Calculated properties

| Crystal | Space group | Case | Method | Remark | Calculated energy band gap [eV] | measured |
|---|---|---|---|---|---|---|
| NiAs-type MgTe | - | - | HSE06@PBE | - | 1.5 | MgTe (phase not stated): band gap = 3.49 eV |
| ordered MgS₀.₅Se₀.₅ | R3m, rhombohedral | - | HSE06@PBE | - | 3.7 | - |
| Si7C4Ge3 | Cm | - | vdW-DF-cx | - | 0.0 | - |
| InVC₂ | P3m1, trigonal | 20% unlike-species pairs, P3m1 ordering | PBE | doubtful: a label or description may not fit the structure that was computed | 0.0 | - |
| Ba₃GeSe₄ | P4/mmm, tetragonal | lattice fixed to that of Pb₃GeSe₄ | PBEsol | - | 0.8 | - |
| AgBS₂ | R3m, rhombohedral | - | PBEsol | - | 0.4 | - |
| In₅GaN₆ | P3m1, trigonal | uniaxially strained by -3% along [112̄0] | r2SCAN+rVV10 | doubtful: the gap is so narrow that the bands may be crossed or inverted | 0.0 | - |
| ordered Ga₀.₆₂₅Al₀.₃₇₅Se | P3m1, trigonal | -1% (0001) biaxial strain | HSE06@PBE | - | 1.8 | - |
| CaZn₂P₂ | P3̄m1, trigonal | +1.5% (112̄0) biaxial strain | GLLB-SC | - | 1.5 | - |
| β-SbO₂ | C2/c, monoclinic | +3% axial strain along [100] at fixed cross-section | SCAN | - | 2.5 | unstrained SbO2 (Pna21): band gap = 3.26 eV (powder, UV-vis absorption at room temperature) |
| Ag2ClBr | Amm2 | - | HSE06@PBE | - | 1.6 | - |
| ZnSiO₃ | Ibam, orthorhombic | uniaxially strained by +1% along [010] | PBEsol | - | 3.4 | - |
| TiNbCl6 | Fm-3m | - | AM05 | - | 0.0 | - |
| ScInAl₂N₄ | I4̄, tetragonal | - | LDA | - | 2.6 | - |
| Tl | P63/mmc | - | PBEsol | - | 0.0 | band gap = 0 eV (a metal, no gap) |
| In₂AlP₂Sb | I4̄m2, tetragonal | +1.5% (001) biaxial strain | HSE06@PBE | - | 0.9 | - |
| zinc-blende CdS | F-43m | - | GW (G0W0@PBE) | - | 2.0 | band gap = 2.42 eV (sphalerite, 298 K) |
| PdPtNi₂O₄ | C2/m, monoclinic | -2.4% (100) biaxial strain | PBE | - | 0.0 | - |
| MgSn₂Zn₃O₆ | Pmm2, orthorhombic | at 6 GPa | PBE+D3(BJ) | - | 0.0 | - |
| Sr₂TiPbO₆ | Fm3̄m, cubic | - | PBEsol | - | 1.9 | - |
| wurtzite AlN | - | uniaxially strained by +0.5% along [0001] | HSE06@PBE | - | 5.5 | unstrained AlN (2H, P63mc): band gap = 6.2 eV (direct) |
| TaVN₂ | P3m1, trigonal | - | TPSS | - | 0.0 | - |
| 2H-SiC | P63mc | -1.5% biaxial strain in the (10-10) plane | HSE06@PBE | - | 3.2 | unstrained SiC (2H, P63mc): band gap = 3.2 eV |
| Ba₂ZrSnO₆ | P4/mmm, tetragonal | +1.5% (100) biaxial strain | HSE06@PBE | - | 3.7 | unstrained BaZr0.5Sn0.5O3 (alloy, Pm-3m): band gap = 4.2 eV (UV-vis diffuse reflectance at room temperature) |
| akimotoite (MgSiO₃) | R3̄, rhombohedral | - | HSE06@PBE | - | 8.0 | MgSiO3 (enstatite, Pbca): band gap = 8.8 eV (300 K, normal-incidence specular reflectance) |
| ZrSe₂ | I4̄2d, tetragonal | - | GLLB-SC | - | 3.2 | ZrSe2 (phase not stated): band gap = 1.2 eV (single crystal, 298 K, indirect, E perpendicular to c, optical transmission) |
| Ga₄Al₂P₃As₃ | P3m1, trigonal | uniaxially strained by +1% along [112̄0] | r2SCAN | - | 1.2 | - |
| RuAl₅Cu | P6̄m2, hexagonal | - | PBE | - | 0.0 | - |
| Ta2Mo2SeTe7 | Pm | +1.5% biaxial strain in the (001) plane | r2SCAN+SOC | - | 0.0 | - |
| ordered Sn₀.₅Si₀.₅O₂ | Cmmm, orthorhombic | - | GW (G0W0@PBE) | - | 4.1 | - |
| cubic BaF₂ | - | - | revTPSS | - | 7.1 | band gap = 10.6 eV |
| HfSnO4 | P-4m2 | - | revTPSS | - | 2.0 | - |